formula, symmetry, functional, result, lab value
Gd2MnAu2, Immm, DFT (r2SCAN), shear modulus 20 GPa; elastic modulus 55 GPa, -
spinel CdFe2O4, Fd-3m, r2SCAN+U, calculated lowest direct bandgap 2.45 eV, "CdFe2O4 (alloy, Fd-3m): smallest direct gap = 2.1 eV (film, 130 nm, optical absorption)"
RbSbAs, C2/m, "r2SCAN, on the structure from r2SCAN+rVV10, of the electrons alone", r2SCAN refractive index 2.780; optical birefringence from the r2SCAN functional 0.661, -
MgTi2Rh5Pd4, Pmm2, DFT (r2SCAN), calculated electronic band gap 0.00 eV, -